Simulation summary

mBJ run on CdGa2S4 [C2] finished: me* = 0.30 m_0; vs measured: CdGa2S4 (I-4): electron mass = 0.21 m_e (single crystal, along c, 10 K, analysis of measured exciton spectra)
DFT (PBEsol) run on η-AuSn4 [Ccce], (001) surface, 9.8 Å film finished: average DOS within approximately ±0.2 eV of the Fermi level = 0.463 states/eV per atom
DFT (r2SCAN) run on InGa2AlSb4 [R3m], (11-20) facet, 4.4 Å film finished: IP = 5.12 eV
DFT (PBE) run on cinnabar-type CdTe [P3221], (10-10) surface, 13.3 Å film finished: conduction band minimum below the vacuum level = 3.52 eV; vs measured: CdTe (F-43m): electron affinity = 4.5 eV (300 K)
revTPSS run on tetragonal SrTiO3, V_Sr[0] center, 40-atom cell, from the pure elements (remark: doubtful: it includes the strain energy of another functional's geometry) finished: E_f = 8.86 eV
HSE03 run on PtS2 [P-3m1], 2D form, 2 layers finished: IP = 5.98 eV
DFT (PBEsol) run on AgAl3 [C2/m] finished: mean atomic volume = 16.3 Å³/atom
DFT (PBEsol) run on L12 ScIn3 [Pm-3m], (1 1 1) facet, 7.7 Å film finished: workfunction = 4.09 eV
DFT (PBEsol) run on vacancy-ordered double perovskite Cs2SnBr6 [Fm-3m], (1 1 1) facet, 18.7 Å film finished: IP = 6.24 eV
revPBE run on alpha-CsCl finished: calculated electronic band gap = 5.66 eV; vs measured: band gap = 8.3 eV (CsCl type, mostly low-temperature values)
PET-OMAD-S (machine-learned potential) run on antifluorite Mg2Sn [Fm-3m], neutral Sn vacancy, 24-atom cell, Mg-rich finished: E_f = 1.53 eV
DFT (PBE) run on SOD-MgO, Mg_i[0] center, 24-atom cell, Mg-rich finished: E_f = 2.05 eV
PBE+D3 run on CuAl4 [C2/m], (0 0 1) facet, 5.9 Å film finished: workfunction = 4.61 eV
MS2 run on TaS4 [P4/mcc] finished: average DOS within approximately ±0.4 eV of the Fermi level = 0.217 states/eV per atom
PET-OMat-S (machine-learned potential) run on Ag5Hg [P3m1] finished: formation energy = 0.03 eV/atom
hybrid DFT (HSE06) run on alpha-TiCl3, 2D form, 1 layer (remark: doubtful: this k-mesh is coarse for a metal) finished: IP = 6.96 eV
DFT (PBEsol) run on Mg2Zn3S5 [Cm], neutral Zn-on-Mg antisite (site 2 of 2), 30-atom cell finished: mean radial shift ⟨Δr⟩ of the defect's first neighbours (negative if inward) = -0.087 Å, largest displacement magnitude among host-lattice atoms = 0.091 Å
DFT (r2SCAN) run on Cd3S2Te [C2/m] finished: mean atomic volume = 23.1 Å³/atom
r2SCAN+D4 run on Bi2Te2S [R-3m] finished: calculated direct band gap = 0.318 eV; vs measured: band gap = 0.22 eV (polycrystal, from the Seebeck coefficient against temperature)
DFT (r2SCAN) run on Y3I2Cl, 2D form finished: workfunction = 4.36 eV
DFT (PBE) run on SnGeSb4Se8, As substituting for Se (site 4 of 8) in a sheet, 12.5% As (remark: doubtful) finished: workfunction = 5.26 eV
PET-MAD-S 1.6 (machine-learned potential) run on Cd2STe [P3m1], V_Cd[0] center (next to 3 S and 1 Te), 36-atom cell, from the pure elements finished: E_f = 2.62 eV
DFT (LDA) run on cubic PdSe2, (0 0 1) facet, 9.3 Å film (remark: doubtful: it includes the strain energy of another functional's geometry) finished: specific surface energy = 0.63 J m-2
PBE+D2 run on 4H-SnS2, 2D form, 2 layers finished: conduction band minimum below the vacuum level = 5.27 eV; vs measured: SnS2 (P-3m1): electron affinity = 4.16 eV (single crystal, 300 K, slight surface contamination, possible band bending, XPS and IPES)